First-principles data

orthorhombic CdSeO4 (space group Cmcm, #63), +2.25% uniaxial strain along [100]; PBE; electron band mass: 0.36 m₀
tetragonal NbHfO4 (space group I-4m2, #119); SevenNet-l3i5 (machine-learned potential); elastic stiffness coefficient c44: 23.19 GPa; polycrystalline Poisson's ratio ν (Hill average): 0.422; longitudinal wave velocity of the polycrystalline aggregate: 5.668 km s⁻¹; speed of sound (shear waves, polycrystal): 2.081 km s⁻¹; Debye temperature ΘD from the average sound velocity: 292.1 K
monoclinic Si5GeSb8 (space group Pm, #6); PBEsol; shortest Sb–neighbor distance in the first coordination shell: 2.598 Å; longest Sb bond length in the first coordination shell: 2.733 Å
Cs2IBr (space group Fm-3m), +0.8% biaxial strain in the (001) plane; PBEsol; calculated lowest direct bandgap: 4.052 eV
orthorhombic CoPt5Mn6 (space group Pmmm, #47); PET-OMat-S (machine-learned potential); B0: 127 GPa
rock-salt NbC; PBEsol; atomic volume: 11.0 Å³/atom; vs observed: volume = 11.16 Å³/atom (diffraction)
PbSnSSe, two-dimensional structure; LAK (remark: doubtful); electron affinity χ: 2.21 eV
CuAu-ordered Ga2PAs (space group P-4m2); GFN1-xTB (tight binding); atomic volume: 23.2 Å³/atom
hexagonal WAsI (space group P-6m2, #187), at 3 GPa; revPBE; density of states within about 0.2 eV of the Fermi energy: 0.697 states/eV per atom
HfTi3Si3Ge (space group Pm), -1% uniaxial strain along [001]; PET-OMAD-S (machine-learned potential); atomic volume: 15.3 Å³/atom
Re4S4Se3Te (space group P3m1); LDA (remark: doubtful: it includes the strain energy of another functional's geometry); formation energy from the elements: -0.22 eV/atom
trigonal MoWS2Se2 (space group P3m1, #156), -1% uniaxial strain along [11-20]; LDA; atomic volume: 18.1 Å³/atom
K2ClBr (space group R-3m); GW (G0W0@PBE); calculated lowest direct bandgap: 7.285 eV
TlF (space group Pm-3m); r2SCAN; atomic volume: 18.9 Å³/atom; vs observed: TlF (Pma2): volume = 21.63 Å³/atom (diffraction)
2H-GaP, -0.5% uniaxial strain along [11-20]; GFN1-xTB (tight binding) (remark: without LO-TO splitting); top zone-centre optical mode: 314 cm-1; vs observed: unstrained GaP (F-43m): highest zone-centre phonon = 366 cm⁻¹ (300 K, infrared reflectivity)
tetragonal SnHfTe4 (space group I-4, #82), +1.2% biaxial strain in the (001) plane; PBEsol (remark: doubtful: the gap is so narrow that the bands may be inverted); hole effective mass mh* harmonically averaged over directions: 0.499 m₀
hexagonal close-packed Re; PBE (remark: doubtful); ⟨vF⟩: 5.142 10⁵ m/s
tetragonal NbTaK2O6 (space group P4/mmm, #123), +4.5% uniaxial strain along [100], other dimensions held; LDA (remark: without LO-TO splitting); top zone-centre optical mode: 839 cm-1
cubic perovskite SnPbO3; PBEsol; B0: 160 GPa
LuNaSSe (space group I41md); PET-MAD-S 1.6 (machine-learned potential); B0: 54 GPa
B1 LiCl; PBEsol; relative permittivity εr (electronic contribution, averaged over directions): 3.082; static refractive index n(0) averaged over directions: 1.756; birefringence n∥ − n⊥ relative to the optic axis: 0.000; vs observed: electronic permittivity = 2.76 (square of refractive index, labelled sodium D line), refractive index = 1.646 (long-wavelength limit, n infinity)
trigonal Zn3HgSe2Te2 (space group P3m1, #156); Stillinger-Weber (force field); elastic stiffness coefficient c44: 19.65 GPa; polycrystalline Poisson's ratio ν (Hill average): 0.337; longitudinal wave velocity of the polycrystalline aggregate: 3.846 km s⁻¹; speed of sound (shear waves, polycrystal): 1.905 km s⁻¹; Debye temperature ΘD from the average sound velocity: 213.5 K
monoclinic NbLiO3 (space group P21/c, #14), +3% uniaxial strain along [010], other dimensions held; PBEsol; mean distance to the closest neighbouring atom: 1.913 Å; shortest Li–neighbor distance in the first coordination shell: 1.931 Å; longest Li bond length in the first coordination shell: 2.288 Å
hexagonal TiSiC2 (space group P63mc, #186); PBE; electron band mass: 0.72 m₀